With PBEsol, we obtain for BaPbHgO2Br2 (Cm) a volume of 24 Å³ per atom.

With MS0, we obtain for FeS6F2 (P-1) (spins alternating (100) planes) (remark: doubtful: it includes the strain energy of another functional's geometry) an energy relative to the ferromagnetic start of -3.26 meV per Fe atom.

With r2SCAN, we obtain for Zr3N4 (Pnma) an elastic Debye temperature of 563.0 K.

Calculations on ZnHgV2O7 (C2) (C2 order with 33% unlike pairs) with MVS yield a hole mass (harmonic mean over directions) of 2.247 m_e.

With PBEsol, we obtain for cubic CsMnCl3 (+1.5% biaxial strain in the (001) plane) a density of 3.820 g/cm³, a mean distance to the nearest neighbour of 2.716 Å, a shortest distance from Cl to its first shell of neighbours of 2.475 Å, a longest distance from Cl to its first shell of neighbours of 2.541 Å and a strain normal to the (001) plane of -1.119 %. In experiments on unstrained CsMnCl3 (CsMnCl3 I (rhombohedral, 9-layer), R-3m), the density is 3.49 g/cm³ (X-ray density).

Calculations on RbLaS2 (R-3m) with HSE06 yield a calculated band gap of 3.5 eV. In experiments on RbLaS2 (R-3m), the band gap is 3.84 eV (doped, band edge in photoluminescence excitation).

With vdW-DF-C09, we obtain for FeNb2S6 (Cm) (+1.6% uniaxial strain along [010], other dimensions held) a mean electron mass of 0.52 electron masses.

Calculations on CB4Cl6O (R3m) (at 1 GPa) with DD-RSH-CAM yield a calculated smallest direct gap of 7.266 eV.

With PBEsol, we obtain for In6GaAs7 (R3) a bulk modulus of 57 GPa.

With r2SCAN+rVV10, we obtain for HgF (I4/mmm) a calculated smallest direct gap of 2.687 eV.

Calculations on V2MoNi (P4/mmm) (at 1.5 GPa) with HSE06 yield a density of states within about 0.2 eV of the Fermi level of 0.911 states/eV per atom.

Calculations on SnWMoS6 (P3m1) with r2SCAN+rVV10 yield a volume of 20 Å³ per atom.

With PET-MAD-S 1.6 (machine-learned potential), we obtain for Zn7S5SeTe (R3m) (+0.5% uniaxial strain along [0001]) a volume of 21 Å³ per atom.

Calculations on SnSi5 (R32) with PBEsol yield a volume of 22 Å³ per atom.

With r2SCAN, we obtain for Pb2Zn3S5 (R3m) (at 4.5 GPa) a calculated band gap of 0.7 eV.

With PBEsol, we obtain for Pb9SnBi2 (P4/mmm) a calculated band gap of 0.0 eV.